Simulation summary

r²SCAN+D3(BJ) gives triclinic C3Se8 [P-1] (at 1 GPa) a lattice constant a of 4.349 Å, a lattice constant b of 9.609 Å, a lattice constant c of 12.17 Å, a density of 4.510 g/cm³, a mean distance to the nearest neighbour of 1.903 Å and a mean distance from the Se site to its first shell of neighbours of 2.100 Å.
rVV10 predicts that C14H30Cl2N4O8 [P1] (at 4 GPa) has a lattice constant a of 6.452 Å, a lattice constant b of 8.081 Å, a lattice constant c of 8.219 Å, a density of 1.799 g/cm³, a mean distance to the nearest neighbour of 1.161 Å and a shortest distance from Cl to its first shell of neighbours of 1.459 Å. In the lab, C14H30Cl2N4O8 (P1) shows a = 6.733, b = 8.652, c = 8.876 Å (single crystal, 298 K, single-crystal XRD, on the paper's own axes).
DFT-r2SCAN gives orthorhombic Sr2Fe3O5 [Cmmm] (non-spin-polarized) a lattice constant a of 3.745 Å, a lattice constant b of 18.87 Å, a lattice constant c of 3.626 Å, a density of 5.481 g/cm³ and a mean distance to the nearest neighbour of 2.007 Å.
DFT-r2SCAN gives trigonal CoAuCuBi3 [P-3m1] (biaxial ε∥ = -1.6%, (11-20) plane) a lattice constant a of 4.307 Å, a lattice constant c of 15.81 Å, a density of 12.17 g/cm³, a mean distance to the nearest neighbour of 2.659 Å, a shortest distance from Co to its first shell of neighbours of 2.501 Å and a longest distance from Co to its first shell of neighbours of 2.778 Å.
DFT-r2SCAN gives Ca2AuCu4As3 [P-4m2] (+1.2% biaxial strain in the (001) plane) a lattice constant a of 4.196 Å, a lattice constant c of 10.18 Å, a density of 7.003 g/cm³, a mean distance to the nearest neighbour of 2.569 Å, a shortest distance from Cu to its first shell of neighbours of 2.326 Å and a longest distance from Cu to its first shell of neighbours of 2.527 Å.
DFT-r2SCAN predicts that rhombohedral TiNbMo2O6 [R3] has a lattice constant a of 5.000 Å, a lattice constant c of 15.39 Å, a density of 6.408 g/cm³, a mean distance to the nearest neighbour of 2.028 Å, a shortest distance from Ti to its first shell of neighbours of 1.953 Å and a longest distance from Ti to its first shell of neighbours of 2.084 Å.
DFT-r2SCAN gives monoclinic Hf3ZrC2 [Pm] ([010] axis strained uniaxially by +1%) a lattice constant a of 5.582 Å, a lattice constant b of 3.324 Å, a lattice constant c of 5.693 Å, a density of 10.85 g/cm³, a mean distance to the nearest neighbour of 2.261 Å and a shortest distance from Zr to its first shell of neighbours of 2.308 Å.
DFT-HSE06 gives orthorhombic B4BiAsSb2 [Amm2] (biaxial ε∥ = +1.6%, (001) plane) a lattice constant a of 3.719 Å, a lattice constant b of 7.445 Å, a lattice constant c of 10.25 Å, a density of 6.678 g/cm³, a mean distance to the nearest neighbour of 2.192 Å and a shortest distance from As to its first shell of neighbours of 2.129 Å.
r²SCAN+D3(BJ) gives hexagonal ZrNbMo2S8 [P-6m2] a lattice constant a of 3.305 Å, a lattice constant c of 24.50 Å, a density of 4.534 g/cm³ and a mean distance to the nearest neighbour of 2.461 Å.
DFT-HSE06 gives MgHgZnTe3 [Imm2] a lattice constant a of 4.507 Å, a lattice constant b of 4.519 Å, a lattice constant c of 19.21 Å, a density of 5.712 g/cm³, a mean distance to the nearest neighbour of 2.742 Å and a shortest distance from Mg to its first shell of neighbours of 2.780 Å.
DFT-r2SCAN predicts that monoclinic MnFeSi2 [P2_1] has a lattice constant a of 4.486 Å, a lattice constant b of 4.503 Å, a lattice constant c of 4.501 Å, a density of 6.100 g/cm³, a mean distance to the nearest neighbour of 2.282 Å and a β of the conventional cell of 90.61 °.
DFT-r2SCAN gives MgHg5S2Te4 [P3m1] (+2.4% biaxial strain in the (0001) plane) a lattice constant a of 4.600 Å, a lattice constant c of 21.54 Å, a density of 6.738 g/cm³, a mean distance to the nearest neighbour of 2.729 Å, a shortest distance from Te to its first shell of neighbours of 2.792 Å and a longest distance from Te to its first shell of neighbours of 2.858 Å.